Y2S3 (space group P-3m1) by rVV10 => atomic volume 25.5 Å³/atom; vs measured: Y2S3 (P21/m): volume 23.57 Å³/atom (293 K, diffraction)
MgCd2Zn2O5 (space group R3m) by PBEsol => enthalpy of formation -1.48 eV per atom
La2PSe (space group P4/mmm) by r2SCAN => theoretical density 5.733 g/cm^3, average nearest-neighbor distance 3.034 angstrom, unit cell dimension a 4.302 angstrom, lattice constant c 6.067 angstrom, average nearest-neighbor distance at the 6-coordinate P site 3.039 angstrom
ZnGaAlSeS2Te (space group P1) by PET-OMat-S+D3(BJ) (machine-learned potential) (remark: without LO-TO splitting) => ω_max(Γ) 428 cm⁻¹